First-principles data

CuCrAsCl (#160) by PBE -> density 4.908 g/cm³, mean distance to the nearest neighbour 2.385 Å, lattice constant a 3.597 Å, lattice constant c 20.47 Å, mean distance from the Cl site to its 6 nearest neighbours 2.642 Å
RuNiAl₄ (#166) by r²SCAN -> density 4.703 g/cm³, mean distance to the nearest neighbour 2.464 Å, lattice constant a 4.035 Å, lattice constant c 20.11 Å, mean distance from the Al site to its 10 nearest neighbours 2.716 Å
AgSb₃ (#221) by PBE -> density 7.688 g/cm³, mean distance to the nearest neighbour 3.306 Å, lattice constant a 4.675 Å, mean distance from the Sb site to its 12 nearest neighbours 3.306 Å
MgB2ZrO6 (R-3) by PBEsol -> density 3.928 g/cm³, mean distance to the nearest neighbour 1.529 Å, lattice constant a 4.756 Å, lattice constant c 15.09 Å, mean distance from the Zr site to its 6 nearest neighbours 2.105 Å
PbSbCl (P3m1) by PBEsol -> density 6.472 g/cm³, mean distance to the nearest neighbour 3.022 Å, lattice constant a 4.538 Å, lattice constant c 5.241 Å, mean distance from the Pb site to its 6 nearest neighbours 3.083 Å
violarite (FeNi₂S₄), ε_biax = -1% in the (110) plane by PBEsol -> density 5.118 g/cm³, mean distance to the nearest neighbour 2.127 Å, shortest distance from S to its first shell of neighbours 2.077 Å, longest distance from S to its first shell of neighbours 2.261 Å, strain normal to the (110) plane 1.074 %; vs measured: unstrained FeNi2S4 (violarite, spinel type, Fd-3m): density 4.725 g/cm³ (298 K, X-ray diffraction)
PbSiAs2 (P3m1) by PBE+D3(BJ) -> density 5.649 g/cm³, mean distance to the nearest neighbour 2.463 Å, lattice constant a 3.883 Å, lattice constant c 8.670 Å, mean distance from the As site to its first shell of neighbours 2.431 Å
YAlO3 (R-3) by PBE -> density 4.723 g/cm³, mean distance to the nearest neighbour 1.983 Å, lattice constant a 5.249 Å, lattice constant c 14.49 Å, mean distance from the Y site to its 6 nearest neighbours 2.296 Å; vs measured: YAlO3 (orthorhombic, Pnma): density 5.35 g/cm³ (single crystal, undoped)
CsMgF3 (Pm-3m), +1.6% biaxial strain in the (001) plane by PBEsol -> density 4.808 g/cm³, mean distance to the nearest neighbour 2.262 Å, shortest distance from Cs to its first shell of neighbours 2.954 Å, longest distance from Cs to its first shell of neighbours 2.998 Å, strain normal to the (001) plane -1.424 %
rutile-type BeF₂ by PBE -> density 3.262 g/cm³, mean distance to the nearest neighbour 1.702 Å, lattice constant a 4.342 Å, lattice constant c 2.539 Å, shortest distance from Be to another atom 1.702 Å; vs measured: BeF2 (amorphous): density 1.986 g/cm³ (298 K)
TiTaGe₂Si₂ (#22) by r²SCAN -> density 7.910 g/cm³, mean distance to the nearest neighbour 2.573 Å, lattice constant a 4.898 Å, lattice constant b 8.496 Å, lattice constant c 8.682 Å, mean distance from the Ta site to its 10 nearest neighbours 2.747 Å
Ga₄As (#215) by rev-vdW-DF2 -> density 5.318 g/cm³, mean distance to the nearest neighbour 2.515 Å, lattice constant a 4.798 Å, mean distance from the As site to its 4 nearest neighbours 2.515 Å
NaH (#225) by PBEsol -> density 1.445 g/cm³, mean distance to the nearest neighbour 2.398 Å, lattice constant a 4.796 Å, mean distance from the Na site to its 6 nearest neighbours 2.398 Å; vs measured: density 1.36 g/cm³ (298 K), a = 4.88 Å (diffraction)
NbMoN₂ (#164) by PBE -> density 8.597 g/cm³, mean distance to the nearest neighbour 2.199 Å, lattice constant a 2.897 Å, lattice constant c 5.763 Å, mean distance from the Nb site to its 6 nearest neighbours 2.225 Å
W3TiS7Se (P3m1) by rev-vdW-DF2 -> density 6.758 g/cm³, mean distance to the nearest neighbour 2.430 Å, lattice constant a 3.219 Å, lattice constant c 24.72 Å, mean distance from the Ti site to its 6 nearest neighbours 2.409 Å
InGa2Al2N5 (Cm) by r²SCAN -> density 5.358 g/cm³, mean distance to the nearest neighbour 1.921 Å, lattice constant a 10.69 Å, lattice constant b 3.204 Å, lattice constant c 7.878 Å, β of the conventional cell 119.6 °
HfSiC₂ (#156) by PBE -> density 7.216 g/cm³, mean distance to the nearest neighbour 1.992 Å, lattice constant a 3.318 Å, lattice constant c 11.13 Å, mean distance from the Hf site to its 4 nearest neighbours 2.130 Å
TaSiC₂ (#156) by PBEsol -> density 7.936 g/cm³, mean distance to the nearest neighbour 1.955 Å, lattice constant a 3.196 Å, lattice constant c 5.514 Å, mean distance from the Ta site to its 4 nearest neighbours 2.075 Å
Cd₂SSe (#166) by r²SCAN -> density 6.433 g/cm³, mean distance to the nearest neighbour 2.772 Å, lattice constant a 3.943 Å, lattice constant c 19.32 Å, mean distance from the Cd site to its 6 nearest neighbours 2.789 Å
Sc₂Sb₂SeTe₅ (#8) by PBE+D3(BJ) -> density 6.265 g/cm³, mean distance to the nearest neighbour 2.873 Å, lattice constant a 13.92 Å, lattice constant b 3.899 Å, lattice constant c 10.27 Å, β of the conventional cell 91.88 °
Pb₂Si₄C₅Ge (#156) by rev-vdW-DF2 -> density 6.284 g/cm³, mean distance to the nearest neighbour 2.019 Å, lattice constant a 3.197 Å, lattice constant c 19.68 Å, mean distance from the Pb site to its first shell of neighbours 2.253 Å
PbVCSn (P3m1) by rev-vdW-DF2 -> density 8.048 g/cm³, mean distance to the nearest neighbour 2.380 Å, lattice constant a 3.367 Å, lattice constant c 24.52 Å, mean distance from the V site to its first shell of neighbours 1.975 Å
Al₂Ru (#225) by LDA -> density 5.365 g/cm³, mean distance to the nearest neighbour 2.498 Å, lattice constant a 5.768 Å, mean distance from the Ru site to its 8 nearest neighbours 2.498 Å; vs measured: Al2Ru (Fddd): density 6.206 g/cm³ (X-ray)
RhAl₄ (#166) by PBE -> density 4.451 g/cm³, mean distance to the nearest neighbour 2.656 Å, lattice constant a 2.918 Å, mean distance from the Rh site to its 6 nearest neighbours 2.550 Å